| compound | space group | system | functional | remark | highest zone-center phonon frequency [cm⁻¹] | experiment |
|---|---|---|---|---|---|---|
| monoclinic GeSi<sub>3</sub> | P2/m, no. 10 | +2.4% (001) biaxial strain, out-of-plane dimension fixed | r²SCAN | without LO-TO splitting | 484 | Si0.75Ge0.25 (diamond-type random alloy, Fd-3m): highest zone-centre phonon 502 cm⁻¹ (film, 300 K, Raman scattering) |